Calculated properties

Within HSE06, Ni6O7 (P1, triclinic) is found to have a mean atomic volume of 9.5 Å³/atom.
Within r²SCAN, MgTaRu2 (Fm-3m, cubic) is found to have a mean atomic volume of 15.0 Å³/atom.
Within r²SCAN, ordered Sc3.5In1.5N (Cmmm, orthorhombic) is found to have a mean atomic volume of 18.6 Å³/atom.
Within GGA-PBEsol, Ti4GeN2 (Cmcm, orthorhombic) is found to have a mean atomic volume of 12.1 Å³/atom.
Na2Ni7O14 (P-1, triclinic) was studied in r2SCANh, where its mean atomic volume equals 11.5 Å³/atom.
orthorhombic NiSe2 was studied in r²SCAN, where its mean atomic volume equals 18.7 Å³/atom. In experiments on NiSe2 (Pa-3), the volume is 17.65 Å³/atom (diffraction).
Within r²SCAN, DyMg5Bi4 (P-3m1, trigonal) is found to have a mean atomic volume of 28.5 Å³/atom.
Within r²SCAN, Pd5InAl2 (I4/mmm, tetragonal) is found to have a mean atomic volume of 15.2 Å³/atom.
Within r²SCAN, ScNi5 (F-43m, cubic) is found to have a mean atomic volume of 12.2 Å³/atom. Experiment gives ScNi5 (P6/mmm) a volume of 12.34 Å³/atom (diffraction).
Sc2TiO5 (Cmcm) was studied in r²SCAN, where its mean atomic volume equals 12.5 Å³/atom.
Cu2CdSnTe2S2 (C2, monoclinic) was studied in HSE06, where its mean atomic volume equals 25.7 Å³/atom.
Within r²SCAN, PrMo2Si2C (P4/mmm) is found to have a mean atomic volume of 16.2 Å³/atom. When it is measured, the volume is 16.01 Å³/atom (295 K, diffraction).
Within r²SCAN, NdCu2Si2 (I4/mmm) is found to have a mean atomic volume of 16.4 Å³/atom.
BaTi2Nb2O6 (P4/mmm, tetragonal) was studied in HSE06, where its mean atomic volume equals 12.4 Å³/atom.
Within r²SCAN, CsGeTaS5 (P-1, triclinic) is found to have a mean atomic volume of 27.6 Å³/atom.
AgSbTe (C2/m, monoclinic) was studied in HSE06, where its mean atomic volume equals 29.9 Å³/atom.
Within GGA-PBEsol, ScMo (Pm-3m) is found to have a mean atomic volume of 17.5 Å³/atom.
Within r²SCAN, ordered Hg0.8Cd0.2Se (I-4m2, tetragonal) is found to have a mean atomic volume of 29.4 Å³/atom.
Within r²SCAN, Tl5As (C2/m, monoclinic) is found to have a mean atomic volume of 29.2 Å³/atom.
Within r²SCAN, scheelite-type AgReO4 is found to have a mean atomic volume of 13.9 Å³/atom. Experiment gives it a volume of 14.18 Å³/atom (297 K, diffraction).
Sr3AlO4F (I4/mcm, tetragonal) was studied in r2SCAN+rVV10, where its mean atomic volume equals 14.0 Å³/atom.
Within rev-vdW-DF2, Pr2NdSi2 (P4/mbm, tetragonal) is found to have a mean atomic volume of 26.3 Å³/atom.
Within r²SCAN, Tl2TiF6 (P-3m1, trigonal) is found to have a mean atomic volume of 16.1 Å³/atom.
ordered In0.75Ga0.25N (Cm, monoclinic) was studied in r²SCAN, where its mean atomic volume equals 14.5 Å³/atom.